Calculated properties

At the MACE-MPA-0 (machine-learned potential) level, the (100) surface of TaV in Cmmm (6.4 Å film) shows a surface energy per unit area of 2.46 J/m2.
According to HSE06@PBE, MgCdS2(11-20) in P3m1 (6.1-Å-thick slab) has a calculated Eg of 3.52 eV.
According to DFT (LDA), Ta2NbCN2(010) in Amm2 (13.8-Å-thick slab) has an electronic density of states near the Fermi level (within about 0.2 eV) of 0.410 states/eV per atom.
According to DFT-r2SCAN, W2Mo(100) in C2/m (19.1-Å-thick slab) has a work function φ of 3.98 eV.
At the DFT-PBEsol level, Al6O in R-3m shows a formation energy from the elements of -0.41 eV atom⁻¹.
At the DFT-r2SCAN level, a substitutional Mg impurity at the Zn site (Mg_Zn) in B2 CuZn (site fraction 1/16) shows a unit-cell edge length a of 2.933 Å, a mean dopant–neighbour distance over the 8 closest atoms of 2.599 Å and a relative change in volume per atom of 1.034 %.
At the HSE06@PBE level, GeSiO4(100) in Pmn21 (8.4-Å-thick slab) shows a CBM depth below vacuum of 5.38 eV.
According to DFT-PBEsol, neutral interstitial H (H_i) in TiN (32-site supercell, μ_Ti at the Ti-rich limit) (remark: doubtful: it includes the strain energy of another functional's geometry) has a defect formation energy of 2.11 eV.
According to PBE+D3(BJ), TiGePTe2 in R3m has a cell volume per atom of 22.2 Å³ per atom.
At the DFT-PBEsol level, RbYCdAs2 in Cmc21 shows a hole effective mass (harmonic mean over directions) of 0.415 m_e.
At the DFT-PBEsol level, Ag2Al2SeS3 in C2 shows a cell volume per atom of 21.5 Å³ per atom.
According to PBE+rVV10L, a substitutional F impurity at the O site (F_O) (next to 2 Ta and 1 Y) in YScTa2O8 in P2 (12.5% F doping) has a total spin moment ms of the cell of 0.999 Bohr magnetons and a maximum local spin moment of 0.297 Bohr magnetons.
According to DFT-PBEsol, a substitutional Hf impurity at the Zr site (Hf_Zr) in ZrN in P63/mmc (25% Hf doping) has an electronic density of states near the Fermi level (within about 0.4 eV) of 0.278 states/eV per atom.
According to DFT-PBE, tetragonal AgInSe2(110) (4.4-Å-thick slab) has an average nearest-neighbor distance of 2.560 Å, a z_max − z_min of the slab's atomic positions of 3.186 Å and a minimum interatomic distance of 2.549 Å.
According to MACE-MPA-0 (machine-learned potential), a substitutional B impurity at the Ge site (B_Ge) in GeSi2N4 in I-42d (site fraction 1/4) has a substitutional energy of -0.09 eV.
According to DFT-PBE, a substitutional Ni impurity at the Co site (Ni_Co) (site 2 of 2) in TaWCo6 in P-6m2 (5.56% Ni doping) has an electronic density of states near the Fermi level (within about 0.4 eV) of 0.849 states/eV per atom, an electron spin polarization in an energy window around EF of -15.71 %, a total spin moment ms of the cell of 6.521 Bohr magnetons and a maximum local spin moment of 0.501 Bohr magnetons.
According to DFT-PBE, antifluorite Mg2Si has a bulk elastic modulus of 55 GPa. In experiments on Mg2Si (Fm-3m), the bulk modulus is 55 GPa.
At the MACE-MPA-0 (machine-learned potential) level, Zr2MoWO10 in Cm shows a cell volume per atom of 14.5 Å³ per atom.
According to DFT-PBEsol, the (10-10) surface of CaAgP in P-62m (12.0 Å film) has a surface energy per unit area of 1.11 J/m2.
At the MACE-MPA-0 (machine-learned potential) level, YCuCoP2(100) in I-4m2 (7.7-Å-thick slab) shows a surface energy per unit area of 1.34 J/m2.
At the optB88-vdW level, a two-dimensional (2D) nanosheet of WMoTe4 shows a formation energy from the elements of -0.06 eV atom⁻¹.
At the DFT (LDA) level, the neutral Te vacancy (V_Te) (next to 3 Sc) in a sheet of BiSc3Se2Te3S (20-site supercell, all Δμ = 0 relative to the elemental phases) (remark: doubtful: it includes the strain energy of another functional's geometry) shows a defect formation energy of 2.73 eV.
According to DFT (LDA), a substitutional Sb impurity at the Ti site (Sb_Ti) in TiMoS3Te in P3m1 (site fraction 1/4) (remark: doubtful: it includes the strain energy of another functional's geometry) has a substitutional energy of 4.02 eV.
At the DFT-PBE level, Nb2CN in Imm2 shows an electronic density of states near the Fermi level (within about 0.4 eV) of 0.501 states/eV per atom.